Simulation summary

compound & symmetry & system & method & remark & result & experimental value \\
\hline
SnGe7Si4 & P3m1 & antimony atom occupying a silicon lattice site (SbSi) (site 4 of 4), substitution level 1/12 & GGA-PBEsol & - & lattice constant a 4.045 Å; lattice constant c 19.72 Å; mean distance from the doped site to its 4 nearest neighbours 2.653 Å; change in volume per atom 2.190 % & - \\
HfO2(100) surface & P4_2/nmc & film thickness 8.9 Å & GGA-PBE & - & calculated band gap 3.24 eV & bulk HfO2 (phase not stated): band gap 5.6 eV \\
Zn2SeTe & P-4m2 & neutral selenium on the tellurium site (SeTe), supercell size: 32 atoms, reference: pure elements & GGA-PBE & doubtful: it includes the strain energy of another functional's geometry & formation energy -0.73 eV & - \\
SnSi2Ge3 & Imm2 & - & GGA-PBE & - & shear modulus (Hill average) 45.43 GPa; Young's modulus (Hill average) 110.1 GPa & - \\
GeSi3(11-20) surface & R3m & 3.9 Å thick hydrogen-passivated film & HSE06@PBE & - & calculated smallest direct gap 2.850 eV & - \\
ScInN2 & R-3m & (11-20) surface, 6.5 Å film & GGA-PBE & - & ionization potential 4.11 eV & - \\
α-BeCl2 & Ibam & - & PET-OMAD-S+D3(BJ) (machine-learned potential) & - & volume 20.7 Å³/atom & volume 22.58 Å³/atom (diffraction) \\
epsilon-Cu3Sb(100) surface & - & film thickness 8.6 Å & r2SCAN meta-GGA & - & surface energy 0.78 J/m2 & - \\
thortveitite (Sc2Si2O7) & C2/m & (110) surface, 5.1 Å film & GGA-PBEsol & - & calculated band gap 3.73 eV & - \\
GaAlPSb & R3m & - & GGA-PBE & - & lattice constant a 4.133 Å; lattice constant c 20.38 Å; density 4.121 g/cm³; mean distance to the nearest neighbour 2.467 Å; shortest distance between two atoms 2.393 Å & - \\
TaWMo2 & P2/m & Ti substituting for W, 25% Ti & r2SCAN meta-GGA & - & lattice constant a 2.781 Å; lattice constant b 4.467 Å; lattice constant c 5.302 Å; mean distance from the doped site to its 8 nearest neighbours 2.772 Å; change in volume per atom -0.075 % & - \\
TlAlPAs & P3m1 & (11-20) surface, 8.2 Å film & optB86b-vdW & - & ionization potential 5.28 eV & - \\
PbSn4 & I-4m2 & - & GGA-PBEsol & - & volume 36.3 Å³/atom & - \\
Na2Cd3Se3S & R3m & - & PET-OMAD-S (machine-learned potential) & - & formation energy -0.68 eV/atom & - \\
SrAs2O6 & P-31m & silicon atom occupying an arsenic lattice site (SiAs), substitution level 1/6 & AM05 & - & net spin moment of the cell 1 μB; largest spin moment on one atom 0.128 μB & - \\
B1 LiF & - & hydrogen atom occupying a fluorine lattice site (HF), substitution level 1/27 & r²SCAN+D3(BJ) & - & substitution energy 5.55 eV & - \\
Mg4S3Te & P3m1 & I substituting for Te, 1 in 4 & LAK & - & net spin moment of the cell 1 μB; largest spin moment on one atom 0.026 μB & - \\
Li5Sn2 & R-3m & - & PET-OMAD-S (machine-learned potential) & - & formation energy -0.43 eV/atom & formation enthalpy -282 kJ/mol (δ) \\
GeSi11 & Pmm2 & neutral silicon vacancy (VSi) (site 6 of 7), 24-atom simulation cell & HSEsol & doubtful & net spin moment of the cell 0.499 μB; largest spin moment on one atom 0.080 μB & - \\
trigonal Te & P3121 & neutral Te interstitial, 27-atom cell & PBE+D3(BJ) & - & largest shift of a host atom 1.736 Å & - \\
BaHfZn2 & P4/mmm & - & PET-MAD-S 1.6 (machine-learned potential) & - & formation energy -0.08 eV/atom & - \\
SiC7 & P-43m & - & WC & - & bulk modulus 338 GPa & - \\
BN & P-6m2 & sheet, 1 layer & SCAN & - & electron affinity 0.84 eV & BN (cubic, F-43m): electron affinity -0.3 eV \\
Ta2TiVSe8 & C2/m & - & GGA-PBE & - & density of states within about 0.4 eV of the Fermi level 0.530 states/eV per atom; spin polarisation near the Fermi level 32.84 %; largest spin moment on one atom 1.515 μB & - \\